First-principles data

HfSrSb6 in P4/mmm was studied in PET-OMat-S (machine-learned potential), where its volume equals 27.3 Å³/atom.
MnBi2Se2Te2 in R-3m was studied in LDA (VWN), where its largest atomic spin magnetic moment equals 4.201 Bohr magnetons.
Within MACE-MPA-0 (machine-learned potential), MnSe in P63/mmc (remark: not the ground state) is found to have a volume of 20.1 Å³/atom. In experiments on MnSe (P63mc), the volume is 24.70 Å³/atom (diffraction).
S substituting for P in Au2PbP2 in Cmcm (1 in 12) was studied in DFT-PBE, where its substitutional energy equals 1.01 eV.
Zn3MgS4(11-20) in P3m1 (5.7 Å film) was studied in RPBE, where its ionization potential equals 6.14 eV.
Within DFT (r2SCAN), diamond cubic Si in Fd-3m is found to have a polycrystalline longitudinal elastic wave velocity vl of 9.054 km s⁻¹, a polycrystalline shear wave velocity of 5.471 km s⁻¹ and a Debye temperature (elastic) of 662.0 K. In the lab, Si (Fd-3m) shows a longitudinal speed of sound of 8429 m/s, a transverse speed of sound of 5.84 km/s and a Debye temperature of 640 K (bulk value).
Within DFT-PBEsol, a neutral Mg-on-Zn antisite in Mg4ZnO5 in R-3m (40-atom cell) is found to have an average nearest-neighbor outward relaxation at the defect site of -0.023 Å and a maximum displacement of a host atom from its unrelaxed position of 0.023 Å.
The (0001) surface of Fe3Ni2 in R-3m (12.1 Å film) was studied in DFT (r2SCAN), where its N(E) within ~0.2 eV of EF equals 1.029 states/eV per atom, its spin polarization near the Fermi level equals -69.47 % and its largest atomic spin magnetic moment equals 3.207 Bohr magnetons.
Within DFT-PBEsol, the (001) surface of orthorhombic-I HfO2 in Pbca (5.0 Å film) is found to have a calculated Eg^dir of 3.303 eV. Experiment gives bulk HfO2 (phase not stated) a smallest direct gap of 5.9 eV.
Within PW91, AlGaInN3 in P3m1 (remark: doubtful: it includes the strain energy of another functional's geometry) is found to have a ΔEf of -0.66 eV atom⁻¹.
hcp Ge(0001) in P63/mmc (10.0 Å film) was studied in DFT-PBEsol, where its surface energy γ equals 0.49 J/m^2. Experimentally, Ge (Fd-3m) has a surface energy of 1.06 J/m² ({111} implied).
Within r2SCAN+D3(BJ), AlScO3 in R3c is found to have a ΔEf of -3.59 eV atom⁻¹.
fcc Co(111) (8.0 Å film) was studied in DFT-PBEsol, where its E_vac − EF equals 5.14 eV. Experimentally, Co (fcc, Fm-3m) has a work function of 5 eV.
GaAl2B3P6 in Cm was studied in DFT (r2SCAN) (remark: doubtful: it includes the strain energy of another functional's geometry), where its alloy formation enthalpy from the R3m parent compounds GaBP2 and AlBP2 equals -0.057 meV per atom.
Within SevenNet-l3i5 (machine-learned potential), the point defect O_N (next to 6 Hf) in Zr2Hf3N5 in C2/m (1 in 15) is found to have a substitutional energy of -1.12 eV.
B1 ZnO(110) (12.1 Å film) was studied in DFT (r2SCAN), where its electron affinity equals 4.76 eV. When ZnO (P63mc) is measured, the electron affinity is 4.4 eV (approximate value).
The (110) surface of CoCu3 in P4/mmm (5.2 Å film) was studied in DFT-PBEsol, where its total magnetic moment per atom equals 0.44 μB per atom.
Within DFT-PBEsol, the point defect W_Ti in C54 TiSi2 in Fddd (1 in 12) is found to have a substitutional energy of 0.58 eV.
Within PET-OMAD-S (machine-learned potential), the neutral point defect C_Si (next to 1 C) in Si7C in P-43m (32-atom cell, Si-rich) is found to have an energy of formation of 0.64 eV.
The (0001) surface of Fe2Ni in P-3m1 (4.9 Å film) was studied in EAM (force field), where its surface energy γ equals 1.88 J/m^2.
Within MACE-MPA-0 (machine-learned potential), the (11-20) surface of BaZrO2 in R3m (7.5 Å film) is found to have a surface energy γ of 0.04 J/m^2.
WNb(100) in Cmmm (6.4 Å film) was studied in DFT-PBE, where its N(E) within ~0.2 eV of EF equals 1.806 states/eV per atom.
Nb2BP in P63/mmc was studied in DFT-PBE, where its lowest zone-centre optic mode frequency (negative when imaginary) equals 132.4 cm-1.
The (010) surface of MgZnO2 in Cm (8.2 Å film) was studied in DFT-PBEsol, where its calculated band gap equals 2.06 eV. Experimentally, MgZnO2 (alloy, P63mc) has a band gap of 4.5 eV (film).
Within HSE06@PBE, Ga5P2As3(100) in Imm2 (3.9 Å film) (remark: doubtful: the k-points may have missed a band edge, or a crossing of bands) is found to have a calculated Eg^dir of 2.427 eV. As measured, bulk GaAs0.6P0.4 (alloy, F-43m) has a band gap of 1.91 eV (300 K).
Within DFT-PBEsol, the point defect Ru_Rh in O3-RhNaO2 in R-3m (under +0.75% of biaxial strain in the (0001) plane, 1 in 7) (remark: doubtful) is found to have a substitutional energy of 0.42 eV.
AlWN2(11-20) in P3m1 (5.9 Å film) was studied in DFT-PBEsol, where its ionization potential equals 3.89 eV.
TiGeSi(100) in Fdd2 (3.7 Å film) was studied in DFT-PBE, where its N(E) within ~0.2 eV of EF equals 0.616 states/eV per atom.
MgGeN2(11-20) in P3m1 (4.9 Å film) was studied in hybrid DFT (HSE06), where its calculated Eg^dir equals 1.925 eV. Experimentally, MgGeN2 (Pna21) has a band gap of 4.28 eV (film, optical transmittance).
Within PET-MAD-S 1.6 (machine-learned potential), AlB2N3(010) in Cm (6.6 Å film) is found to have a surface energy γ of 1.59 J/m^2.
Al2Ga2InSb5 in R3m was studied in DFT-PBE, where its ΔEf equals -0.14 eV atom⁻¹.
Within DFT-PBEsol, the neutral point defect V_Ge (site 1 of 5) in SnGe5N8 in Pm (28-atom cell, from the pure elements) is found to have an energy of formation of 9.15 eV.